DFT results

rutile-type MgF2, +3% (001) biaxial strain by HSE06@PBE -> calculated smallest direct gap 8.897 eV [measured: unstrained MgF2 (P42/mnm): band gap = 12.4 eV (reflectance)]
IrRhCu6 in #187, P = 12 GPa by DFT (PBE) -> volume 11.9 Å³ per atom
CuAl7 in #12, P = 1.5 GPa by DFT (PBEsol) -> longest distance from Cu to its first shell of neighbours 2.794 Å, change in volume -1.596 %
FeNiP2S6 in #5 by vdW-DF-cx -> density of states within about 0.2 eV of the Fermi level 0.521 states/eV per atom, spin polarisation near the Fermi level -82.06 %, largest spin moment on one atom 3.094 μB
TaMo2B6 in #191 by MACE-MPA-0 (machine-learned potential) -> volume 9.0 Å³ per atom
Bi2RuFeO6 in #146 by DFT (PBEsol) -> lattice constant a 5.619 Å, lattice constant c 13.29 Å, density 9.194 g/cm³, mean distance to the nearest neighbour 2.069 Å
perovskite BaZrS3, +1.5% (010) biaxial strain by CHGNet 0.3.0+D3(BJ) (machine-learned potential) -> energy relative to the unstrained cell 3.246 meV/atom, mean in-plane stress, positive in tension 1.435 GPa
InGaNAs in #156 by PET-OMat-S (machine-learned potential) -> volume 19.5 Å³ per atom